According to DFT-PBEsol, rhombohedral BaTiO3 (R3m) (-0.8% uniaxial strain along [0001]) has an energy relative to the unstrained cell of 0.709 meV/atom and a uniaxial stress, positive in tension of -1.972 GPa. At the PET-OMat-S (machine-learned potential) level, tetragonal RuAl2 (I4/mmm) shows a formation energy of -0.68 eV/atom. In experiments on SnSe2 (P-3m1) at ambient pressure, the volume is 25.73 Å³/atom (diffraction). According to PET-OMat-S+D3(BJ) (machine-learned potential), CdI2-type stannic selenide (at 4 GPa) has a volume of 23.1 Å³/atom. At the DFT-PBEsol level, InAl5N5Sb (P3m1) (-1% biaxial strain in the (0001) plane) shows a density of states within about 0.4 eV of the Fermi level of 0.133 states/eV per atom, an energy relative to the unstrained cell of 2.760 meV/atom and a mean in-plane stress, positive in tension of -3.131 GPa. Experimentally, PtS2 (P-3m1) has a highest zone-centre phonon of 343 cm⁻¹ (film, Raman). At the DFT (LDA) level, PtS2 (P-3m1) (-1.6% uniaxial strain along [1-100]) (remark: without LO-TO splitting) shows a highest zone-center phonon frequency of 354 cm-1. According to DFT-PBEsol, a sheet of TaNbSe2S2I4 (+3% uniaxial strain in its plane, at right angles to a shortest lattice vector, other dimensions held) has a mean electron effective mass of 1.05 m_e. As measured, K3As (P63/mmc) has a density of 2.14 g/cm³. At the DFT-PBEsol level, K3As (Fm-3m) shows a lattice constant a of 8.033 Å, a density of 2.463 g/cm³, a mean distance to the nearest neighbour of 3.478 Å, a shortest distance from K to its first shell of neighbours of 3.478 Å and a longest distance from K to its first shell of neighbours of 3.478 Å. According to DFT-PBEsol, Ga3InSb4 (P3m1) has a density of 5.606 g/cm³, a mean distance to the nearest neighbour of 2.672 Å, a lattice constant a of 4.381 Å, a lattice constant c of 14.45 Å and a mean distance from the Sb site to its 4 nearest neighbours of 2.693 Å. At the DFT (LDA) level, tetragonal HfSiGe2 (P-4m2) shows a density of states within about 0.2 eV of the Fermi level of 0.486 states/eV per atom and a mean Fermi velocity of 3.034 10⁵ m/s. According to DFT-PBEsol, cubic Ba2SrSO6 (Fm-3m) has a density of 6.048 g/cm³, a mean distance to the nearest neighbour of 2.002 Å, a lattice constant a of 8.136 Å and a mean distance from the S site to its 6 nearest neighbours of 1.694 Å. At the MACE-MPA-0 (machine-learned potential) level, hexagonal Al3V3As8 (P-6) shows a volume of 26.0 Å³/atom. According to LAK, Hf3TiC4 (Cmmm) has a density of states within about 0.2 eV of the Fermi level of 0.115 states/eV per atom. According to DFT-PBEsol, TiSi6C7 (R3m) (+1.5% uniaxial strain along [0001]) has a volume of 10.8 Å³/atom. According to DFT-HSE06, Ba2ZrTiO6 (P4mm) has a calculated smallest direct gap of 3.343 eV. At the DFT-PBE level, trigonal InGa2SbAs2 (P3m1) (remark: doubtful) shows a density of states within about 0.2 eV of the Fermi level of 0.031 states/eV per atom. According to PBEsol+U, a 2D sheet of CrGaS2Br2 has a net magnetic moment of 0.50 μB/atom.